First-principles data

Compound, Space group, System, Theory, Remark, Result, measured
zinc blende magnesia, -, constrained to the ZnO lattice, SevenNet-0+D3(BJ) (machine-learned potential), -, Voigt–Reuss–Hill shear modulus 45.70 GPa; VRH Young's modulus 120.8 GPa; elastic constant C11 142.1 GPa; elastic constant C12 98.47 GPa; elastic constant C44 74.58 GPa, "MgO (Fm-3m): Young's modulus 310 GPa (at room temperature, on a single crystal); unstrained MgO (cubic, Fm-3m): shear modulus 128 GPa (polycrystal, 293 K)"
WMoO6, -, atomically thin sheet, HSE, -, calculated band gap 1.13 eV, -
La2ScInO6, #14, -, GGA-PBE, doubtful: it includes the strain energy of another functional's geometry, formation enthalpy -3.02 eV/atom, -
B2 PdMg, -, -, MACE-MPA-0 (machine-learned potential), -, Voigt–Reuss–Hill shear modulus 33.87 GPa; VRH Young's modulus 89.99 GPa; elastic constant C11 109.0 GPa; elastic constant C12 76.72 GPa; elastic constant C44 55.38 GPa; Hill-averaged Poisson ratio 0.329, -
SrZnAsI, #25, -, MACE-MPA-0 (machine-learned potential), doubtful: it relaxed to a cell whose proportions differ from the given one's by over 8%; without LO-TO splitting, highest-frequency Γ mode without LO–TO splitting 269 cm-1, -
Ga2PSb, #115, -, MACE-MPA-0+D3(BJ) (machine-learned potential), -, mean atomic volume 24.1 Å3/atom, -
magnesium scandium sulfide thiospinel, -, -, PET-OMat-S (machine-learned potential), -, mean atomic volume 21.9 Å3/atom, volume 21.43 Å³/atom (diffraction)
TiMoRu6, #187, -, GGA-PBE, -, calculated band gap 0.00 eV, -